Computed values

Formula & Symmetry & Theory & Remark & Magnetic moment [μB per atom] & experiment \\
\hline
LiMn$_{2}$GaO$_{6}$ & R3, no. 146 & r2SCAN+U & - & 0.60 & - \\
HgC$_{2}$O$_{2}$N$_{2}$ & Cmce, no. 64 & r²SCAN & - & 0.00 & - \\
Mg$_{2}$H(BH$_{4}$)$_{3}$ & R32, no. 155 & r²SCAN & - & 0.00 & - \\
HfFe$_{2}$Ge$_{2}$ & I4/mmm, no. 139 & r²SCAN & - & 0.00 & - \\
B20 iron germanide & - & GGA-PBE & - & 0.53 & saturation moment per atom = 0.5 μB (cubic B20) \\
Ag$_{2}$SrTa$_{2}$O$_{7}$ & C2/m, no. 12 & r²SCAN & - & 0.00 & - \\
Ce$_{2}$Ir$_{6}$Zn$_{11}$ & R$\bar{3}$m, no. 166 & GGA-PBE & - & 0.05 & - \\
Rb3GdBr6 & C2 & r2SCAN+rVV10 & the magnetic order is undecided & 0.70 & - \\